DFT results

DFT (r2SCAN) run on argutite (GeO2) finished: r2SCAN-calculated ε_inf = 3.99 [experimental value: electronic permittivity = 4.4 (along c)]
DFT (r2SCAN) run on orthorhombic Ag2S [Cmcm, no. 63] finished: magnetic moment = 0.0 Bohr magnetons per atom
r2SCAN+rVV10 run on defect chalcopyrite CdIn2Se4 [I-4] finished: magnetic moment = 0.0 Bohr magnetons per atom
DFT (r2SCAN) run on trigonal AlAu3Hf4N2 [P-3m1, no. 164], (0001) facet (remark: on (0001), O next to Al, H to Au) finished: dissociation barrier of adsorbed H2O (r2SCAN) = 0.34 eV, transition-state (TS) energy for H2O splitting at the r2SCAN level = -0.39 eV, DFT-r2SCAN energy of side-by-side H2O dissociation products = -1.24 eV
hybrid DFT (HSE06) run on rhombohedral VAlO3 [R-3, no. 148] finished: magnetic moment = 0.0 Bohr magnetons per atom
HSE06+D3 run on triclinic N2H8ThW6S20Br14 [P-1, no. 2] finished: calculated Eg (direct) = 3.05 eV, calculated SOC-corrected band gap = 2.92 eV, ρ_calc = 4.49 g/cm^3, formation energy ΔEcp relative to the most competing phases = 100 meV/atom
r2SCAN+U run on crednerite (MnCuO2) finished: max. atomic moment = 3.38 Bohr magnetons, saturation magnetisation μ_0M_s = 0.00 T, lowest energy among non-FM spin configurations, referenced to FM = -26 meV per magnetic atom [experimental value: ordered moment = 3.03 μB (for Mn, 4 K, neutron powder diffraction)]
DFT (r2SCAN) run on SrAl3 [P63/mmc], (10-10) surface finished: electron work function = 3.0 eV
DFT (r2SCAN) run on trigonal CaSi4O9 [P321, no. 150], (01-11) facet (remark: may be polar) finished: γ_surf = 1.4 J m-2
DFT (r2SCAN) run on orthorhombic Sn4Ga5Ti15 [Ima2, no. 46] (remark: the magnetic order is undecided) finished: max. atomic moment = 0.72 Bohr magnetons, saturation magnetisation μ_0M_s = 0.00 T, abs((N_↑ − N_↓)/(N_↑ + N_↓)) at EF = 0.00 %, lowest energy among non-FM spin configurations, referenced to FM = -4 meV per magnetic atom
DFT (r2SCAN) run on AlP [P6cc] finished: formation energy ΔEcp relative to the most competing phases = 156 meV/atom
hybrid DFT (HSE06) run on monoclinic TaSr2TlO6 [P2_1/c, no. 14] finished: calculated VBM–CBM gap = 3.8 eV
r2SCAN+rVV10 run on monoclinic ZnCd6Sb2Te4 [C2, no. 5], (016) facet (remark: may be polar) finished: γ_surf = 0.5 J m-2
DFT (r2SCAN) run on orthorhombic AcYSe3 [Cmcm, no. 63] finished: r2SCAN-calculated ε_inf = 6.85
r2SCAN+rVV10 run on orthorhombic AlBa3O3NHF [Cmce, no. 64] finished: ΔHf = -2.7 eV per atom
DFT (r2SCAN) run on rhombohedral Ga2Yb3As2S2 [R-3m, no. 166] finished: G-modulus = 47 GPa, Young's modulus = 114 GPa